{"formula": "chalcopyrite cadmium tin diphosphide", "case": "biaxially strained by -1.5% in the (001) plane", "xc": "HSE06", "cell volume per atom [A^3/atom]": 25.1}
{"formula": "C₄F₆", "sg": "R3̄m", "xc": "PBEsol+D3(BJ)", "cell volume per atom [A^3/atom]": 11.9}
{"formula": "Pt₂Si (diplatinum silicide)", "sg": "P6₃/mmc", "xc": "r²SCAN", "cell volume per atom [A^3/atom]": 15.0, "lab value": "Pt2Si (I4/mmm): volume 15.49 Å³/atom (diffraction)"}
{"formula": "Cs2Cd2SbBi", "sg": "P4mm", "xc": "r²SCAN", "cell volume per atom [A^3/atom]": 38.2}
{"formula": "scandium indium telluride Sc₄In₃Te", "sg": "Cmmm", "xc": "PET-OMAD-S (machine-learned potential)", "cell volume per atom [A^3/atom]": 24.3}
{"formula": "niobium cobalt germanide Nb₃Co₄Ge₄", "sg": "Immm", "xc": "PBEsol", "cell volume per atom [A^3/atom]": 13.6}
{"formula": "Ti4RuFe3", "sg": "I4/mmm", "case": "-1.5% biaxial strain in the (001) plane", "xc": "r²SCAN", "cell volume per atom [A^3/atom]": 12.9}
{"formula": "Ca₄Rh₂Au₂CN", "sg": "I4/mmm", "xc": "PBEsol", "cell volume per atom [A^3/atom]": 18.8}
{"formula": "Ag₂AuCu₅ intermetallic", "sg": "Immm", "xc": "PBEsol", "cell volume per atom [A^3/atom]": 13.4}
{"formula": "Ge4SiC5", "sg": "Cm", "case": "+1.5% uniaxial strain along [010]", "xc": "GFN1-xTB (tight binding)", "cell volume per atom [A^3/atom]": 12.6}
{"formula": "barium tantalum oxide Ba₂TaO₄", "sg": "I4/mmm", "case": "-0.8% uniaxial deformation along [001]", "xc": "r²SCAN", "cell volume per atom [A^3/atom]": 16.0}
{"formula": "GaAl₃N₂Sb₂", "sg": "Pm", "xc": "r²SCAN+rVV10", "cell volume per atom [A^3/atom]": 18.5}
{"formula": "FeSi (iron monosilicide)", "sg": "Pm3̄m", "xc": "PBEsol", "cell volume per atom [A^3/atom]": 10.2}
{"formula": "TaSiSe₂", "sg": "P6₃/mmc", "xc": "r²SCAN+SOC", "cell volume per atom [A^3/atom]": 21.3}
{"formula": "LaOsAl₄ intermetallic", "sg": "Pmma", "case": "biaxially strained by +2.4% in the (010) plane", "xc": "r²SCAN", "cell volume per atom [A^3/atom]": 20.0}
{"formula": "Ne", "sg": "Im-3m", "case": "+3% biaxial strain in the (001) plane", "xc": "LDA", "cell volume per atom [A^3/atom]": 14.0}
{"formula": "Sr₄PdAg₃ intermetallic", "sg": "R3̄m", "xc": "PBEsol", "cell volume per atom [A^3/atom]": 27.2}
{"formula": "C₁₈H₁₀F₆", "sg": "P1̄", "xc": "HSE06+D3", "cell volume per atom [A^3/atom]": 10.3, "lab value": "volume 10.45 Å³/atom (183 K, diffraction)"}
{"formula": "C₁₇H₁₅NO₄", "sg": "P1", "case": "pressurized to 3 GPa", "xc": "r²SCAN+D4", "cell volume per atom [A^3/atom]": 8.1, "lab value": "C17H15NO4 (P1) at ambient pressure: volume 10.02 Å³/atom (293 K, diffraction)"}
{"formula": "Ti3Ru3IrPt2Sn3", "sg": "Imm2", "case": "+2.25% uniaxial strain along [100]", "xc": "HSEsol", "cell volume per atom [A^3/atom]": 15.4}
{"formula": "indium copper bismuth antimonide In₂Cu₂BiSb", "sg": "P4̄m2", "xc": "PET-MAD-S 1.6 (machine-learned potential)", "cell volume per atom [A^3/atom]": 22.9}
{"formula": "ruthenium palladium nickel silicide RuPd₃Ni₂Si₃", "sg": "Amm2", "xc": "r²SCAN", "cell volume per atom [A^3/atom]": 13.0}
{"formula": "iron copper palladium telluride Fe₂CuPdTe₈", "sg": "C2/m", "xc": "MACE-MPA-0 (machine-learned potential)", "cell volume per atom [A^3/atom]": 25.1}
{"formula": "iridium copper nitride Ir₃CuN", "sg": "Pm3̄m", "xc": "r²SCAN", "cell volume per atom [A^3/atom]": 13.0}
{"formula": "InAl₃BP₅", "sg": "R3m", "xc": "GFN1-xTB (tight binding)", "cell volume per atom [A^3/atom]": 20.5}
{"formula": "Ta₈SeS₃", "sg": "I4mm", "case": "pressurized to 3 GPa", "xc": "BEEF-vdW", "cell volume per atom [A^3/atom]": 17.6}
{"formula": "Mg₂Ti₂Ir₂InAl", "sg": "P4̄m2", "xc": "MACE-MPA-0 (machine-learned potential)", "cell volume per atom [A^3/atom]": 16.1}
{"formula": "Zr3CN2", "sg": "P63/mmc", "xc": "PET-OMat-S (machine-learned potential)", "cell volume per atom [A^3/atom]": 12.5}
{"formula": "Ca₂Au₄Zn₃Ga intermetallic", "sg": "P4̄m2", "xc": "PBEsol", "cell volume per atom [A^3/atom]": 19.5}
{"formula": "molybdenum indium carbide Mo₂In₂C", "sg": "P6₃/mmc", "case": "biaxially strained by +2% in the (0001) plane", "xc": "MACE-MPA-0 (machine-learned potential)", "cell volume per atom [A^3/atom]": 16.9}
{"formula": "Pb₄Sn₂Se₅Te", "sg": "P3m1", "case": "pressurized to 6 GPa", "xc": "MACE-MPA-0 (machine-learned potential)", "cell volume per atom [A^3/atom]": 27.1}
{"formula": "ZrHfCu intermetallic", "sg": "P4/nmm", "xc": "r²SCAN", "cell volume per atom [A^3/atom]": 18.9}